DFT results

Within DFT-PBEsol, CuAl2-type chromium diantimonide (FM) is found to have a N(E) within ~0.4 eV of EF of 0.684 states/eV per atom, a spin polarisation of the electronic states near the Fermi level of 18.89 % and a largest single-site spin moment (m_max) of 1.789 Bohr magnetons. Experimentally, CrSb2 (marcasite, Pnnm) has an ordered moment of 1.94 μB (for Cr, neutron diffraction).

PbSb2O6-type strontium metaantimonate in P-31m was studied in DFT-PBE (remark: doubtful), where its birefringence (ne − no) equals -0.195.

ordered Ga0.6Al0.4N in R3m was studied in DFT (LDA), where its harmonic mean of the directional hole effective masses equals 0.560 m0.

Within DFT-PBEsol, Li1 Mn3 Na1 O6 in C2 is found to have a largest single-site spin moment (m_max) of 3.517 Bohr magnetons.

Within DFT-r2SCAN, Ag1 La1 Sb2 in P4/nmm (-1.2% equibiaxial strain in (100)) is found to have a total energy per atom referenced to zero strain of 2.921 meV atom⁻¹ and a ⟨σ∥⟩ (tension positive) of -1.437 GPa.

WMoCo6 in P-6m2 was studied in PET-OMat-S (machine-learned potential), where its elastic stiffness c44 equals 115.9 GPa.

MnTe (manganese monotelluride) in Cmcm (-1% uniaxial strain parallel to [010]) was studied in DFT-PBEsol, where its total magnetic moment per atom equals 0.00 μ_B/atom.

Fe1 Ge1 Si1 in Fmmm (+3% equibiaxial strain in (001)) was studied in MACE-MPA-0 (machine-learned potential), where its total energy per atom referenced to zero strain equals 19.84 meV atom⁻¹ and its ⟨σ∥⟩ (tension positive) equals 7.522 GPa.

Within DFT-r2SCAN, Al2 N1 P1 in P3m1 is found to have a mean atomic volume of 14.9 Å³ per atom.

Within DFT-PBEsol, ordered Sn0.5Ge0.25Si0.25 in R3m (at p = 1.5 GPa) (remark: doubtful: the gap is so narrow that the bands may be crossed or inverted) is found to have a calculated minimum direct band gap of 0.036 eV.

Within GFN1-xTB (tight binding), ordered Ge0.2Si0.8 in R3m is found to have a mean atomic volume of 22.4 Å³ per atom.

Within PBEsol0, Ag1 Li2 Sb1 in F-43m is found to have a calculated minimum direct band gap of 1.203 eV.

B1 In1 N2 in P-6m2 was studied in SevenNet-0 (machine-learned potential) (remark: doubtful: it includes the strain energy of another functional's geometry), where its formation energy from the elements equals 0.94 eV/atom.

Ruddlesden–Popper Sr3Ti2O7 in I4/mmm (+1% biaxial strain in the (001) plane) was studied in PET-OMAD-S (machine-learned potential), where its mean atomic volume equals 12.9 Å³ per atom. In the lab, unstrained Sr3Ti2O7 (I4/mmm) shows a volume of 12.92 Å³/atom (diffraction).

Within PBE+rVV10L, Bi1 Cl4 Cu1 in C2/m is found to have a calculated Eg of 0.64 eV.

Within DFT-PBEsol, Cr1 Ge3 La1 in P63/mmc (spin-restricted) (remark: doubtful: it includes the strain energy of another functional's geometry) is found to have an energy relative to the FM-initialized state of 109.4 meV per Cr atom.

Within DFT-PBE, Al4 As7 Ga3 in R3m (ordered, space group R3m, 29% unlike pairs) is found to have a conduction-band effective mass of 0.06 m0.

Within DFT-r2SCAN, Al1 Cu1 Rh1 in P3m1 (at p = 9 GPa) is found to have a mean atomic volume of 12.7 Å³ per atom.

Cd5 S3 Se3 Zn1 in P3m1 (-1% equibiaxial strain in (0001)) was studied in DFT-r2SCAN, where its cell parameter a equals 4.142 Å, its cell length c equals 20.86 Å, its mass per unit volume equals 5.145 g cm⁻³, its average nearest-neighbor distance equals 2.523 Å, its shortest Cd–neighbor distance in the first coordination shell equals 2.533 Å and its longest Cd–neighbour distance in the first coordination sphere equals 2.646 Å.

Within DFT-PBE, B2 Cr1 Zr2 in P4/mbm (+1% equibiaxial strain in (001)) (remark: not the ground state) is found to have a strain perpendicular to the (001) plane of -0.621 %.

Within PBE+D3(BJ), NbMoN2Cl2 in P-6m2 is found to have a N(E) within ~0.2 eV of EF of 0.831 states/eV per atom.

Co1 Ta1 Ti1 in P3m1 was studied in EAM (force field) (remark: without LO-TO splitting), where its ω_max(Γ) equals 260 cm⁻¹.

Within rev-vdW-DF2, Mo3 Se2 Te6 W1 in P3m1 (+3% strain along [1-100], no Poisson relaxation) is found to have an average nearest-neighbor distance of 2.678 Å, a shortest Te–neighbor distance in the first coordination shell of 2.724 Å and a longest Te–neighbour distance in the first coordination sphere of 2.754 Å.

Co1 Fe2 Mn1 in R3m (-1.5% (0001) biaxial strain, out-of-plane dimension fixed) was studied in MEAM (force field), where its total energy per atom referenced to zero strain equals 6.862 meV atom⁻¹ and its ⟨σ∥⟩ (tension positive) equals -6.532 GPa.

NiAl2B6 in R-3m was studied in MACE-MPA-0 (machine-learned potential) (remark: without LO-TO splitting), where its ω_max(Γ) equals 672 cm⁻¹.

Al2 Ca1 in I4/mmm was studied in DFT-PBEsol, where its lowest optical phonon frequency at Γ (imaginary shown as negative) equals 171.8 cm⁻¹.

Co1 In2 Li4 Zn1 in R3m (+0.8% equibiaxial strain in (10-10)) was studied in CHGNet 0.3.0 (machine-learned potential), where its total energy per atom referenced to zero strain equals 0.336 meV atom⁻¹ and its ⟨σ∥⟩ (tension positive) equals 0.423 GPa.

high-temperature clinoenstatite (magnesium metasilicate) in C2/c was studied in LAK (remark: doubtful: it includes the strain energy of another functional's geometry), where its relative energy E_rel (reference: Ibam structure) equals -48.70 meV atom⁻¹.

Within HSE06@PBE, ordered AlP0.8As0.2 in I-4 (-1.2% uniaxial strain parallel to [001]) is found to have a calculated minimum direct band gap of 2.754 eV.

Within DFT-PBEsol, S2 Se1 Zn3 in P3m1 is found to have a formation energy from the elements of -0.75 eV/atom.

SrFeF4 in Cmc21 was studied in PBE+U, where its cell parameter a equals 4.026 Å, its lattice constant b equals 15.23 Å and its cell length c equals 5.852 Å.

Within MS2, Ge2SSe in R-3m (remark: doubtful: it includes the strain energy of another functional's geometry) is found to have a formation energy from the elements of -0.18 eV/atom.